First-principles data

Sb2AsSe2 (C2/m)
functional: r2SCAN+rVV10
volume: 31.6 Å³ per atom

Rb2Ge2O5 (No. 15)
functional: HSE06
volume: 18.8 Å³ per atom

In3AsSe6 (No. 2)
functional: HSE06+D3
volume: 24.5 Å³ per atom

Mg6SrSi2 (No. 123)
functional: r²SCAN
volume: 22.6 Å³ per atom

ordered In0.875Al0.125AsS4 (No. 82)
functional: HSEsol
volume: 25.1 Å³ per atom

Ru3NpY2 (No. 194)
functional: r²SCAN
volume: 19.3 Å³ per atom

NiCoMg (No. 63)
functional: r²SCAN
volume: 13.1 Å³ per atom

wurtzite-kesterite ZnAg2SiS4
functional: HSE06
volume: 21.2 Å³ per atom

Sr2CaWO6 (I4/m)
functional: r2SCAN+rVV10
volume: 13.7 Å³ per atom
measured: Sr2CaWO6 (P21/c): volume 13.84 Å³/atom (293 K, diffraction)

β-magnesium arsenide (No. 164)
functional: r2SCAN+rVV10
volume: 21.0 Å³ per atom
measured: Mg3As2 (Pn-3m): volume 22.70 Å³/atom (diffraction)

Bi3SbSe6 (No. 8)
functional: r2SCAN+rVV10
volume: 28.6 Å³ per atom

Sn2AgEr (No. 123)
functional: r2SCAN+rVV10
volume: 22.6 Å³ per atom

PuNi3-type Ir3Nd
functional: r²SCAN
volume: 18.2 Å³ per atom

WBaO3 (No. 221)
functional: r2SCAN+rVV10
volume: 13.2 Å³ per atom

HfTi6Sn4 (P63/mmc)
functional: r²SCAN
volume: 19.6 Å³ per atom

platinum(IV) sulfide (No. 164)
functional: HSE06
volume: 23.5 Å³ per atom

Sc16Mo7TeO48 (Fmmm)
functional: r2SCANh
volume: 11.6 Å³ per atom

In4Ba (No. 139)
functional: r2SCAN+rVV10
volume: 29.7 Å³ per atom

Sc2Te3 (Fddd)
functional: r²SCAN
volume: 30.4 Å³ per atom
measured: volume 29.41 Å³/atom (298 K, diffraction)

In2GeS (No. 122)
functional: r²SCAN
volume: 27.8 Å³ per atom

Co2MgGd2 (No. 65)
functional: r²SCAN
volume: 22.2 Å³ per atom

K2NiF4-type rubidium tetrafluorozincate (No. 139)
functional: HSE06
volume: 17.1 Å³ per atom

CSe2 (I-42d), no spin
functional: r²SCAN
volume: 19.3 Å³ per atom

Nb2InS4 (No. 44)
functional: r2SCAN+rVV10
volume: 21.7 Å³ per atom

Bi4O4Se3 (No. 38)
functional: r²SCAN
volume: 19.8 Å³ per atom

Sc2GeTe4 (No. 12)
functional: r²SCAN
volume: 30.1 Å³ per atom

Fe3Ir (P63/mmc)
functional: r²SCAN
volume: 12.6 Å³ per atom

Ni2O5P (No. 62)
functional: r²SCAN
volume: 10.2 Å³ per atom

Ca2NiIn8 (P4/mmm)
functional: r²SCAN
volume: 23.5 Å³ per atom

MgNi8Co3(PO4)8 (P1)
functional: r2SCAN+U
volume: 10.8 Å³ per atom

Ga2Se5 (No. 5)
functional: r2SCAN+rVV10
volume: 25.2 Å³ per atom

ScSbS3 (No. 11)
functional: r2SCAN+rVV10
volume: 23.2 Å³ per atom